At the PBEsol level, GaAl4Sb5 (space group Imm2) shows a formation energy of -0.11 eV atom⁻¹.
At the SevenNet-0 (machine-learned potential) level, Ce2ZrSe6 (space group P-3m1) (remark: doubtful: it relaxed to a cell whose proportions differ from the given one's by over 8%) shows a lowest zone-centre optic mode frequency (negative when imaginary) of 41.74 1/cm.
At the LAK level, NaIO2Br2 (space group Cmcm) shows a computed Eg (direct) of 2.595 eV.
According to r2SCAN, hafnium orthosilicate (HfSiO4) (space group P-6m2) has a volume of 22.8 Å³/atom. Experimentally, HfSiO4 (I41/amd) has a volume of 10.73 Å³/atom (diffraction).
At the PBEsol level, InGaAs2 (space group Cm) shows a unit-cell parameter a of 13.78 angstrom, a lattice constant b of 4.149 angstrom, a unit-cell parameter c of 11.78 angstrom, a theoretical density of 5.471 g/cm3, a mean NN distance of 2.497 angstrom and a conventional unit-cell parameter β of 115.3 deg.
According to SCAN, TiSiO4 (space group F-43m) (remark: doubtful) has a direction-averaged hole mass mh (harmonic mean) of 1.628 m0.
At the PBEsol level, B11 TiAg shows a lowest zone-centre optic mode frequency (negative when imaginary) of 97.67 1/cm.
At the r2SCAN level, nisbite (nickel diantimonide) (+1.6% (010) biaxial strain, out-of-plane dimension fixed) (remark: without LO-TO splitting) shows a highest phonon wavenumber at q = 0 (without LO–TO splitting) of 229 1/cm.
According to r2SCAN, Cs2AuTlI6 (space group P4/mmm) (4 GPa) has a volume strain εV of -13.71 %.
At the WC level, NbNiAl2 (space group I-4m2) shows a DOS near EF (about ±0.2 eV) of 0.868 states/eV per atom and a mean magnitude of the group velocity on the Fermi surface of 2.861 10⁵ m/s.
According to PBE, spinel mercury chromium sulfide (uniaxially strained by +1% along [001]) has a DOS near EF (about ±0.4 eV) of 0.049 states/eV per atom, a spin polarization P close to the Fermi level of 39.55 % and a maximum local spin moment of 3.028 μB. In the lab, unstrained HgCr2S4 (Fd-3m) shows an ordered moment of 2.71 μB (for Cr, 4.2 K).
At the PBE+D3(BJ) level, Hf2ZrTiS8 (space group P2/m) (uniaxially strained by +3% along [010]) shows a strain energy of 7.527 meV per atom and a stress along the uniaxial loading direction (positive for tension) of 3.770 GPa.